Calculated properties

## AlGa₃O₆ [R3]
GW (G0W0 from PBE) results
calculated direct gap Eg,dir: 5.054 eV
experimental value: Al0.5Ga1.5O3 (alloy, monoclinic beta, C2/m): band gap = 5.15 eV (film, XPS energy loss onset)

## Al4TeSeS2 [P3m1]
PBE+D3(BJ) results
c13: 9.97 GPa
c33: 37.03 GPa
c44: 8.98 GPa

## TlInNb₂S₄Se₄, two-dimensional (2D) nanosheet
r²SCAN results
remark: doubtful
work function φ: 5.83 eV

## ScBiO₃ [R3c]
PBE results
formation energy per atom: -2.34 eV atom⁻¹

## Fe₂CoNi [P4/mmm], -0.75% uniaxial strain parallel to [100]
PET-OMat-S (machine-learned potential) results
atomic volume: 11.4 Å3/atom

## Fe2Ta4S5Se5 [Cm], no spin
PBE+D3(BJ) results
atomic volume: 19.8 Å3/atom

## Pb4SSeTe2 [Pm]
LDA results
remark: doubtful
directionally averaged hole effective mass (harmonic mean): 0.186 m0

## rhombohedral antimony [R-3m]
r²SCAN results
remark: without LO-TO splitting
maximum zone-center phonon frequency (no LO-TO splitting): 157 cm-1
experimental value: highest zone-centre phonon = 150.8 cm⁻¹ (single crystal, 290 K, femtosecond pump-probe reflectivity)

## TiO2 [Cc], on the lattice of GeO2
PBE results
calculated bandgap energy: 3.73 eV
experimental value: unstrained TiO2 (phase not stated): band gap = 3.0 eV (298 K)

## GeSiN₂O [Cm], +1.5% uniaxial strain parallel to [010]
PBE results
conduction-band effective mass: 0.45 m0

## ZrWSe₄ [P4/mmm]
PET-OMat-S (machine-learned potential) results
c11: 99.14 GPa
c12: 104.1 GPa
c13: 48.22 GPa
c33: 175.2 GPa
c44: 8.15 GPa

## Fe3Cu7Sn3 [P63]
PBE results
magnetic moment: 0.00 μ_B/atom

## fcc copper
PBEsol results
electronic DOS in a window of about ±0.2 eV centered on the Fermi energy: 0.298 states/eV per atom
mean magnitude of the group velocity on the Fermi surface: 10.93 10⁵ m/s

## antiperovskite Sc₃InB, under 3 GPa pressure
LDA results
atomic volume: 18.7 Å3/atom
experimental value: Sc3InB (Pm-3m) at ambient pressure: volume = 18.96 Å³/atom (diffraction)

## In₂GaNSb₂ [P3m1]
PBE results
min. optical phonon freq. at Γ (imag. as negative): 43.88 cm-1

## BaZrAl₄Ge₄ [P2/m], under biaxial strain of -1.5% in the (001) plane
PET-OMAD-S (machine-learned potential) results
atomic volume: 20.9 Å3/atom